We ran MACE-MPA-0 (machine-learned potential) on the Ir-Mg-Al compound Ir2MgAl (space group P4/mmm, tetragonal) and found that its volume is 14 A^3/atom. When the (110) surface of MgSnSb2 (space group I-42d) (9.2 Å film) is calculated with SCAN, the E_vac − E_VBM is 5.0 eV. We ran DFT (PBEsol) on a neutral Si vacancy defect (Vac_Si) in Ge2Si (space group I41/amd, tetragonal) (Ge-rich limit, 30-atom supercell) and found that its E_f is 2.6 eV. We ran PET-OMat-S (machine-learned potential) on ordered Fe3Al0.5Ga0.5 (space group Amm2, orthorhombic) and found that its mixing energy relative to Fe3Ga and Fe3Al in the P63/mmc structure is 2.502 meV atom⁻¹. We ran r2SCAN meta-GGA on a neutral La vacancy defect (Vac_La) (8-fold site) in La-Y-Ga compound La3YGa4 (space group P4/mmm, tetragonal) (32-atom cell, chemical potentials of the pure elements) and found that its E_f is 2.5 eV. When Mo3WPt8 (space group C2/m) is calculated with EAM (force field), the arithmetic mean of the Voigt and Reuss shear moduli is 29.71 GPa, the VRH-averaged elastic modulus E is 85.04 GPa, the maximum phonon frequency at Γ (simulation cell) is 200.5 cm⁻¹, the mixing energy relative to WPt2 and MoPt2 in the Immm structure is -0.544 meV atom⁻¹, the Hill-averaged Poisson ratio is 0.431 and the polycrystalline longitudinal sound velocity is 3.693 km/s. We ran HLE16 on a Cd atom occupying a Fe lattice site (Cd_Fe) in FeSO4F (space group C2/c, monoclinic) (1-in-4 replacement) (remark: not the ground state) and found that its net spin magnetisation per cell is 14.08 Bohr magnetons and its maximum spin magnetic moment on a single atom is 4.098 Bohr magnetons. When In5NP2Sb2 (space group R3m, rhombohedral) is calculated with r2SCAN meta-GGA, the lattice parameter a is 4.219 Å, the c is 52.66 Å, the density is 5.483 g/cm³, the mean distance to the closest neighbouring atom is 2.516 Å and the closest atom–atom distance is 2.152 Å. We ran r2SCAN meta-GGA on a Pt atom occupying a Pd lattice site (Pt_Pd) (site 2 of 2) in Pd-Al compound Pd2Al (space group Pnma, orthorhombic) (1-in-16 replacement) and found that its lattice parameter a is 5.419 Å, its lattice constant b is 4.086 Å, its c is 7.793 Å, its average bond length at the dopant site (13 nearest neighbors) is 2.786 Å and its per-atom volume change ΔV/V0 is 0.095 %. When Na3CrH6 (sodium chromium hydride) (space group R-3, rhombohedral) is calculated with optB88-vdW, the maximum spin magnetic moment on a single atom is 2.900 Bohr magnetons. We ran rev-vdW-DF2 on W3GaAl3Ge2 (tungsten gallium aluminum germanide) (space group C2, monoclinic) and found that its density of electronic states g(E) within roughly 0.4 eV on either side of the Fermi level is 0.350 states/eV per atom. When the (110) facet of dinickel boride (Ni2B) (space group Fm-3m, cubic) (8.5 Å thin film) is calculated with DFT (PBEsol), the surface energy γ is 2.4 J/m^2. We ran r2SCAN+rVV10 on a neutral Mg interstitial (Mg_i) in ordered MgSe0.5Te0.5 (space group R-3m, rhombohedral) (52 atoms/cell) (remark: doubtful: the moment doesn't fit the electron count, so bands are partly filled on this k-mesh) and found that its calculated max. energy gap near EF is 0.856 eV and its calculated highest occupied to lowest unoccupied eigenvalue gap is 0.000 eV. When a P atom occupying an O lattice site (P_O) (site 3 of 4) in hexagonal GaYO3 (space group P63cm, hexagonal) (1-in-18 replacement) is calculated with PBEsol+SOC, the net spin magnetisation per cell is 1.003 Bohr magnetons, the maximum spin magnetic moment on a single atom is 0.241 Bohr magnetons and the maximum absolute site-resolved orbital moment m_orb is 0.001 Bohr magnetons. We ran r2SCAN meta-GGA on ordered Sn0.5Si0.5O2 (space group Cc, monoclinic) and found that its E_f is -2.2 eV atom⁻¹. When the (110) surface of Ti3Ru2 (space group P4/mmm) (4.3 Å film) is calculated with r2SCAN+D3(BJ)-ATM (remark: doubtful: it includes the strain energy of another functional's geometry), the surface energy γ is 2.6 J/m^2. We ran LAK on a Cd atom occupying a Ga lattice site (Cd_Ga) (site 5 of 6) in AlGa6P5As2 (space group P1, triclinic) (1-in-12 replacement) and found that its calculated max. energy gap near EF is 1.980 eV and its calculated highest occupied to lowest unoccupied eigenvalue gap is 0.000 eV. We ran PBEsol+D3 on a freestanding sheet of InSbSe (space group Pm, monoclinic) (N = 2 layers) and found that its average electron effective mass is 0.23 m0. We ran AK13 on a Li atom occupying a Ta lattice site (Li_Ta) in Ba2BiTaO6 (barium bismuth tantalum oxide) (space group R-3, rhombohedral) (1-in-4 replacement) and found that its calculated max. energy gap near EF is 1.892 eV and its calculated highest occupied to lowest unoccupied eigenvalue gap is 0.000 eV. In experiments on Ba2BiTaO6 (R-3), the band gap is 3.2 eV (film, 40 nm, optical absorption). When a Zr atom occupying an Y lattice site (Zr_Y) in YNi5B2 (yttrium nickel boride) (space group Immm, orthorhombic) (1-in-4 replacement) is calculated with DFT-LDA (remark: doubtful: it includes the strain energy of another functional's geometry), the ΔE_sub is -0.1 eV. We ran SCAN+rVV10 on a Ge atom occupying a C lattice site (Ge_C) in LaCo3CuC (lanthanum cobalt copper carbide) (space group P6/mmm, hexagonal) (1-in-6 replacement) (remark: doubtful: it includes the strain energy of another functional's geometry) and found that its ΔE_sub is 1.4 eV. We ran DFT (PBEsol) on the (001) surface of Pd8Al (space group I4/mmm) (3.9 Å film) and found that its vacuum work function is 5.1 eV. We ran DFT (PBEsol) on the Nb-W-Mo compound NbW2Mo8 (space group C2/m, monoclinic) and found that its density of electronic states g(E) within roughly 0.4 eV on either side of the Fermi level is 0.567 states/eV per atom. We ran HSE06 hybrid DFT on a Pb atom occupying an In lattice site (Pb_In) in AISe (AgInSe2) (space group R-3m, rhombohedral) (1-in-7 replacement) and found that its density of electronic states g(E) within roughly 0.4 eV on either side of the Fermi level is 0.321 states/eV per atom. We ran HSE06 hybrid DFT on a (001) film of Co2Pt (about 11 Å thick, with Rh for the outermost Co) and found that its calculated electronic band gap is 0.0 eV. When a Ga atom occupying a Ge lattice site (Ga_Ge) (next to 4 Co, 1 Pd and 4 Pt) in PdPtCo2Ge2 (palladium platinum cobalt germanide) (space group P4mm, tetragonal) (1-in-8 replacement) is calculated with HSE06 hybrid DFT (remark: doubtful: it includes the strain energy of another functional's geometry), the ΔE_sub is -1.2 eV. When a neutral N vacancy defect (Vac_N) in SnGe2N4 (space group I-42d, tetragonal) (28 atoms/cell) is calculated with r2SCAN meta-GGA, the net spin magnetisation per cell is 1 Bohr magnetons and the maximum spin magnetic moment on a single atom is 0.092 Bohr magnetons. We ran DFT (PBEsol) on Ni substituting for Fe in Hf2Fe3Pt (space group P63/mmc) (1 in 18) (remark: doubtful) and found that its ΔE_sub is 0.0 eV. When a neutral Se antisite on the Ge site (Se_Ge) (site 7 of 7) in ordered Sn0.125Ge0.875Se0.125Te0.875 (space group P1, triclinic) (32-atom cell, chemical potentials of the pure elements) is calculated with r2SCAN meta-GGA (remark: doubtful: it includes the strain energy of another functional's geometry), the E_f is 1.0 eV. When the (100) surface of Ge (space group P43212) (8.9 Å film, hydrogen-capped) is calculated with LAK, the E_vac − E_VBM is 5.2 eV. We ran DFT (PBEsol) on W2MoN3 (tungsten molybdenum nitride) (space group P-6m2, hexagonal) and found that its density of electronic states g(E) within roughly 0.4 eV on either side of the Fermi level is 0.524 states/eV per atom. When a neutral Cu interstitial (Cu_i) in K2AgCuF6 (potassium silver copper fluoride) (space group I4/mmm, tetragonal) (30 atoms/cell) is calculated with r2SCAN meta-GGA, the density of electronic states g(E) within roughly 0.4 eV on either side of the Fermi level is 0.354 states/eV per atom.